## pyrite-type RuO2
DFT-r2SCAN results
largest site-resolved magnetic moment: 0.57 μB
saturation magnetic polarisation Js: 0.00 T
modulus of the electron spin polarization P(EF): 0.0 %
energy gain of the FM state over the most stable alternative spin configuration: -6 meV per magnetic atom

## PtCuIn3Sn (space group R3m)
r2SCAN+rVV10 results
formation energy per atom: -0.31 eV atom⁻¹

## KScH2O (space group P4/mmm)
DFT-r2SCAN results
ε_inf: 3.87
lowest optic-mode frequency ω_opt,min: 146 cm-1
maximum phonon frequency ω_max at Γ (with NAC): 1427 cm-1
refractive index for light polarised along the slowest principal axis: 2.10
largest principal Born effective charge of Sc: 5.66 e

## Nb5Ga3B (space group P63/mcm)
a learned potential, at 300 K with vibrations, on a structure that the potential relaxed and DFT didn't results
volume at 300 K from a machine-learned potential including vibrational effects: 15.52 Å^3/atom

## Cu2ZnHfTe4 (space group P-42m)
DFT-PBE results
density: 6.35 g/cm^3
E_compound − E_competing phases: 24 meV per atom
cohesion energy: 3.47 eV atom⁻¹

## ilmenite AgSbO3
r2SCAN+rVV10 results
calculated band-gap energy: 0.59 eV
experiment: band gap = 2.5 eV (ilmenite, ceramic, 300 K, spectroscopic ellipsometry)

## CaCd2 (space group Imma)
DFT-r2SCAN results
width of the hyperbolic energy window: 0.00 eV
CIE 1976 a,b chroma: 4
lightness L*: 86
CIE a*: -1
CIELAB yellow-blue coordinate b*: 4
minimum ħω_p over polarizations: 4.79 eV

## Ba5Ga5Bi (space group P-6m2)
PBEsol with the coupling to phonons results
electronic heat capacity coefficient γel: 8.93 mJ/(mol K²)

## GaBrCl (space group C2/m)
DFT-HSE06 results
calculated band-gap energy: 3.80 eV

## NbP (space group P-6m2)
DFT-r2SCAN results
electrical resistivity due to phonon scattering at 300 K in the direction of highest conductivity, calculated with r²SCAN: 14.54 μΩ-cm
maximum-to-minimum directional resistivity ratio from the r²SCAN functional: 2.2
phonon contribution to the electrical resistivity at 77 K (Ziman formula): 1.82 μΩ-cm
r2SCAN phonon-limited TCR at 300 K: 0.42 % per K
Drude mean free time of electrons at 300 K from the r2SCAN functional: 44.5 fs
unscreened plasma frequency ωp from the r²SCAN functional: 2.19 eV

## LaMg2Ga2 (space group I4/mmm)
DFT-r2SCAN results
formation energy per atom: -0.52 eV atom⁻¹

## W3Pt (space group P21/m)
DFT-r2SCAN results
TD-DFT reflectivity R at λ = 58.4 nm: 39.2 %
TD-DFT reflectivity R at λ = 30.4 nm: 0.90 %
absorption length at 58.4 nm (TDDFT): 4.7 nm
absorption length at 30.4 nm (TDDFT): 12.9 nm

## RbTaB6O12 (space group R-3c)
DFT-r2SCAN results
mean atomic volume: 11.8 Å^3/atom

## tetradymite-type Sb2Te2Se (space group R-3m)
r2SCAN+rVV10 results
magnetization M: 0.00 Bohr magnetons per atom

## HgVO3 (space group P-1)
r2SCAN+D4 results
mean atomic volume: 14.3 Å^3/atom

## Th6SiP7 (space group R3)
DFT-r2SCAN results
formation energy per atom: -1.46 eV atom⁻¹

## BaNbO2N (space group P4mm)
r2SCAN+rVV10 results
density: 6.37 g/cm^3
cohesion energy: 6.49 eV atom⁻¹

## Pb3Sb2Te6 (space group R-3m)
r2SCAN+rVV10 results
calculated band-gap energy: 0.57 eV

## Hf2In3CCl2 (space group P-3m1)
r2SCAN+rVV10 results
density: 7.56 g/cm^3
E_compound − E_competing phases: 35 meV per atom
cohesion energy: 5.00 eV atom⁻¹
N(EF): 0.28 per eV per atom

## Nd6Ti8O25 (space group P-1)
DFT-HSE06 results
remark: 4f levels left out
calculated band-gap energy: 3.84 eV

## SbOF3 (space group Cmc21)
r2SCAN+rVV10 results
mean atomic volume: 12.9 Å^3/atom

## KBeAs (space group C2/m)
r2SCAN, of the electrons alone, at long wavelengths results
refraction index: 2.317
linear birefringence: 0.669

## TaO2 (space group P21/c)
DFT-r2SCAN results
formation energy per atom: -2.81 eV atom⁻¹

## Ca3Pd4Tl4 (space group I-43m)
DFT-r2SCAN results
density: 8.18 g/cm^3
E_compound − E_competing phases: 127 meV per atom
cohesion energy: 3.23 eV atom⁻¹
N(EF): 0.29 per eV per atom